First-principles data

formula, symmetry, system, theory, remark, result, observed
BaAs2, P6/mmm, using the BaSi2 cell parameters, PBEsol, -, density of states N(E) averaged over approximately EF ± 0.2 eV 0.317 states/eV per atom, -
Sc2Ni17C3, R-3m, -, PBE, -, largest atomic spin magnetic moment 0.000 Bohr magnetons, -
MgSnO2, Amm2, -, SCAN, -, electron effective mass 0.24 m_0, -
TaPbS2, P63/mmc, -, PBE, -, V/N 22.2 Å³/atom, -
AgAu4In, P-6m2, -, revTPSS, doubtful: it includes the strain energy of another functional's geometry, enthalpy of formation -0.06 eV per atom, -
strontium yttrium niobate (Sr2YNbO6), P4/mmm, -, PBEsol, -, V/N 14.5 Å³/atom, "Sr2YNbO6 (P21/c): volume = 14.05 Å³/atom (293 K, diffraction)"
SrSbSe2F, P4/nmm, "+2.4% biaxial strain in the (001) plane, other dimensions held", PBE+D3(BJ), -, E_strained − E_unstrained 11.16 meV per atom; average of the two in-plane principal stresses (tension taken as positive) 3.060 GPa, -
BaSnO2, P4mm, using the PbSnO2 cell parameters, rev-vdW-DF2, -, mean distance to the closest neighbouring atom 2.252 Å; Ba-site bond length averaged over the 4 nearest neighbours 2.524 Å, -
antifluorite magnesium silicide, -, -, PET-MAD-S 1.6+D3(BJ) (machine-learned potential), -, longitudinal acoustic velocity (polycrystalline average) 8.011 km s⁻¹; polycrystalline shear wave velocity 5.015 km s⁻¹; elastic Debye temperature θD 598.4 K, "Debye temperature = 578 K (from elastic constants, from measured elastic constants)"
molybdenum trioxide (MoO3), -, "freestanding sheet, biaxial in-plane strain ε = +2.25%", PBEsol, -, electron effective mass 0.85 m_0, -
Pb5C2Ge2Sn, R3m, -, r2SCAN, -, enthalpy of formation 0.84 eV per atom, -
rock-salt NbC, Fm-3m, -, WC, -, density of states N(E) averaged over approximately EF ± 0.2 eV 0.365 states/eV per atom; average band velocity magnitude at EF 8.126 10⁵ m/s, -
BaPtBi, P213, -, PBEsol, -, enthalpy of formation -0.68 eV per atom, -
ordered Mg0.2Zn0.8O, P3m1, "P3m1 ordering, 10% unlike pairs", HSE06@PBE, -, calculated lowest direct band-gap energy E_dir 2.737 eV, "Mg0.2Zn0.8O (alloy, Fm-3m): smallest direct gap = 4.73 eV (film, abstract says band gap)"
strontium carbide-I, -, -, PBEsol, -, lowest optical-branch frequency at the BZ center (negative for an imaginary mode) 194.7 cm⁻¹, -
ordered GeS1.25Se0.75, -, freestanding sheet, PBEsol, -, mean distance to the closest neighbouring atom 2.429 Å; thickness t measured between outermost atomic centres 3.076 Å; a-axis length 3.467 Å; cell parameter along the b axis 11.94 Å; Ge-site bond length averaged over the 6 nearest neighbours 2.460 Å, -
CdZnSe2, R3m, +4.5% biaxial strain in the (0001) plane, PBEsol, without LO-TO splitting, maximum zone-center phonon frequency (no LO-TO splitting) 208 cm⁻¹, -
MgSO4, Cmcm, -0.5% biaxial strain in the (001) plane, HSE06@PBE, -, calculated VBM–CBM gap 7.95 eV, -
W3MoO12, I4mm, "+1.6% uniaxial strain along [001], other dimensions held", PBEsol, -, E_strained − E_unstrained 1.676 meV per atom; uniaxial normal stress (compression negative) 2.662 GPa, -
K2HgSiSe4, I-4, -, PBE, -, ρ 4.125 g/cm3; mean distance to the closest neighbouring atom 2.635 Å; a-axis length 7.627 Å; lattice parameter c 8.618 Å; Hg-site bond length averaged over the 4 nearest neighbours 2.715 Å, -
C15 ZrZn2, -, -, PBEsol, -, a-axis length 7.285 Å; ρ 7.627 g/cm3; mean distance to the closest neighbouring atom 2.724 Å, "a = 7.397 Å (diffraction), density = 7.16 g/cm³ (cubic)"
Li2PtH4, I4/mmm, -, LDA, -, enthalpy of formation -0.52 eV per atom, -
Ti3IrSi4, Pm, under biaxial strain of -1.6% in the (001) plane, PBEsol, -, calculated VBM–CBM gap 0.00 eV, -
Sc4MgZnS8, F-43m, -, PBEsol, -, a-axis length 10.49 Å; ρ 3.024 g/cm3; mean distance to the closest neighbouring atom 2.430 Å, -
cubic strontium titanate, -, under biaxial strain of -4.5% in the (111) plane, RPBE, -, orientationally averaged effective hole mass (harmonic average) 1.153 m_0, -
Ba3Si6N4O9, P3, under biaxial strain of -1.5% in the (0001) plane, PBEsol, -, electron effective mass 0.44 m_0, -
ordered Hf0.5Ti0.5Se2, P21/m, -, PBE, -, enthalpy of formation -1.09 eV per atom, -
PtCo2Pd5, Pm, -, PW91, -, density of states N(E) averaged over approximately EF ± 0.2 eV 1.056 states/eV per atom; degree of spin polarisation around EF -56.15 %; largest atomic spin magnetic moment 2.037 Bohr magnetons, -
Au2PbP2, Cmcm, -0.75% biaxial strain in the (001) plane, vdW-DF-cx, -, density of states N(E) averaged over approximately EF ± 0.2 eV 0.338 states/eV per atom; E_strained − E_unstrained 1.320 meV per atom; average of the two in-plane principal stresses (tension taken as positive) -1.375 GPa, -
BeGa2O4, P21/m, under biaxial strain of +1.2% in the (001) plane, GFN1-xTB (tight binding), -, lowest optical-branch frequency at the BZ center (negative for an imaginary mode) 79.85 cm⁻¹, -
CsGeBrI2, Pmm2, -, optB88-vdW, -, V/N 39.3 Å³/atom, -
ZrNbC2, R-3m, -, PBEsol, -, density of states N(E) averaged over approximately EF ± 0.2 eV 0.314 states/eV per atom; average band velocity magnitude at EF 6.334 10⁵ m/s; directionally averaged bare plasma frequency 5.566 eV; ab-plane unscreened plasma frequency 5.407 eV; intraband plasma frequency ωp (E ∥ c) 5.871 eV; ρ0λ averaged over transport directions 10.81 10⁻¹⁶ Ω m², -